1. IrLiTe$_2$ (space group P-3m1, #164): hybrid DFT (HSE06) average volume per atom 21.7 Å³/atom
2. BaSr2CaPt (space group P4/mmm): DFT (r2SCAN) average volume per atom 42.8 Å³/atom
3. BiCdSrF (space group P4/nmm, #129): r2SCAN+D3(BJ)-ATM average volume per atom 24.2 Å³/atom
4. Sn$_3$Pb$_3$SeS$_5$ (space group Cm, #8), (100)-plane biaxial strain: -1.5%: MACE-MPA-0 (machine-learned potential) average volume per atom 27.2 Å³/atom
5. Co$_3$Sc$_2$LuC$_6$ (space group C2, #5): DFT-PBEsol average volume per atom 10.5 Å³/atom
6. Hg$_4$MgSe$_2$Te$_3$ (space group I-4m2, #119): N12 average volume per atom 32.6 Å³/atom
7. HgCdTe$_2$ (space group R3m, #160): Stillinger-Weber (force field) average volume per atom 33.8 Å³/atom
8. ZrLi$_2$KCsSe$_4$ (space group P2, #3), -1% axial strain in the [100] direction: DFT-PBEsol average volume per atom 29.5 Å³/atom
9. L12 SnPt$_3$, (111)-plane biaxial strain: +1%: SCAN average volume per atom 15.9 Å³/atom; vs measured: unstrained SnPt3 (Pm-3m): volume = 16.00 Å³/atom (diffraction)
10. Hf$_2$SiGe (space group Amm2, #38): PET-OMAD-S (machine-learned potential) average volume per atom 17.3 Å³/atom
11. AlInSi$_2$ (space group P4/mmm, #123): hybrid DFT (HSE06) (remark: doubtful: it relaxed to a cell whose proportions differ from the given one's by over 8%) average volume per atom 18.9 Å³/atom
12. SiP (space group R3m, #160), at a pressure of 2 GPa: r2SCAN+rVV10 average volume per atom 19.4 Å³/atom; vs measured: SiP (Cmc21) at ambient pressure: volume = 20.64 Å³/atom (293 K, diffraction)